DFT results

Task: estimate the MN12-SX result for calcite CaCO₃ (+2.25% biaxial strain in the (10-10) plane, other dimensions held).
Answer: calculated smallest direct gap 7.107 eV

Q: What does HSE06 hybrid DFT give for TiZnCu₂S₄ (space group I-42m)?
A: The calculated smallest direct gap is 1.889 eV.

Q: What does HISS+SOC give for HgCd2S2Se (space group R3m)?
A: The calculated smallest direct gap is 1.214 eV, the mh* (harmonic average over directions) is 0.264 m_e, the Hill shear modulus is 19.08 GPa, the Hill-averaged Young's modulus is 51.89 GPa, the C11 is 89.27 GPa and the C12 is 51.65 GPa.

Task: estimate the RS-DDH result for CuCsGe₂ (space group P4₂/mmc).
Answer: calculated smallest direct gap 1.589 eV

Q: What does HSE06 hybrid DFT give for Al₄NPAs₂ (space group P-42m) (-1% biaxial strain in the (001) plane)?
A: The calculated smallest direct gap is 0.582 eV, the E(ε) − E(0) is 1.834 meV/atom and the average in-plane stress (σxx + σyy)/2 (tensile > 0) is -1.617 GPa.

Q: What does PBE0 give for ilmenite-type NaNbO3 (space group R-3) (-1% biaxial strain in the (0001) plane)?
A: The calculated smallest direct gap is 6.490 eV.
Experiment gives unstrained NaNbO3 (Pbcm) a smallest direct gap of 4.45 eV (295 K, spectroscopic ellipsometry).

Q: What does HSE06 hybrid DFT give for Zn₂SiO₄-III (+1% biaxial strain in the (010) plane, other dimensions held)?
A: The calculated smallest direct gap is 4.657 eV.
In experiments on unstrained Zn2SiO4 (willemite, R-3), the band gap is 5.4 eV.

Q: What does HSE06 hybrid DFT give for CuPbAsO4 (space group P-1) (-1.5% biaxial strain in the (001) plane)?
A: The calculated smallest direct gap is 3.455 eV.

Task: estimate the DD-RSH-CAM result for chalcopyrite-type ZnGeP₂ (-1.5% biaxial strain in the (001) plane, other dimensions held).
Answer: calculated smallest direct gap 2.051 eV
As measured, unstrained ZnGeP2 (I-42d) has a smallest direct gap of 2.34 eV (300 K, reflectance spectra).

Q: What does HSE06 hybrid DFT give for KRb₂At₃ (space group P-3m1)?
A: The calculated smallest direct gap is 3.879 eV.

Task: estimate the WC result for Cd₂BaCs₂Se₄ (space group C2/m) (+3.6% uniaxial strain along [100]).
Answer: calculated smallest direct gap 1.383 eV

Q: What does DFT (PBEsol) give for TiZr₂SiO₈ (space group Imm2)?
A: The calculated smallest direct gap is 2.295 eV.

Q: What does revM06 give for ThSF2 (space group Pmmn)?
A: The calculated smallest direct gap is 5.885 eV.

Q: What does evGW0@r²SCAN give for Al₃NAs₂ (space group I-4m2) (+4.5% biaxial strain in the (001) plane)?
A: The calculated smallest direct gap is 1.850 eV.

Q: What does PBEsol0 give for Ge₃N₄ (space group P31c) (+2.4% uniaxial strain along [11-20], other dimensions held)?
A: The calculated smallest direct gap is 4.221 eV.

Q: What does HSE06 hybrid DFT give for ordered In₀.₇₅Al₀.₂₅As₀.₅Sb₀.₅ (space group Cmm2) (+0.5% uniaxial strain along [010])?
A: The calculated smallest direct gap is 0.502 eV, the E(ε) − E(0) is 0.180 meV/atom and the uniaxial tensile stress (negative in compression) is 0.384 GPa.